NiRh3As2 (P-4m2) by r2SCAN → V/N 13.9 A^3/atom
PtTeS (P31c, no. 159) by r2SCAN+D4 → V/N 24.3 A^3/atom
3R-molybdenum diselenide (R3m, no. 160) by r2SCAN+rVV10 → V/N 20.7 A^3/atom
NaBaH₃ (Pm-3m, no. 221) by r2SCAN+rVV10 → V/N 15.1 A^3/atom
Rh₂TiTe₄ (C2/m, no. 12) by r2SCAN → V/N 23.8 A^3/atom
delafossite-type NdCuO₂ by r2SCAN → V/N 17.2 A^3/atom; vs experiment: volume 16.99 Å³/atom (diffraction)
CoTaTe2 (P21/c) by r2SCAN+rVV10 → V/N 22.8 A^3/atom; vs experiment: volume 22.21 Å³/atom (298 K, diffraction)
CsIr₂As₂ (I4/mmm, no. 139) by r2SCAN+rVV10 → V/N 23.5 A^3/atom
Cs3Sc2I2Cl7 (C2/c) by r2SCAN+rVV10 → V/N 32.6 A^3/atom
Ni3GaBi2 (R-3m) by r2SCAN → V/N 16.9 A^3/atom
sodium hexachloropalladate(IV) (P-31m, no. 162) by vdW-DF-cx → V/N 26.6 A^3/atom
NbIO₆ (R-3, no. 148) by r2SCAN+D4 → V/N 12.2 A^3/atom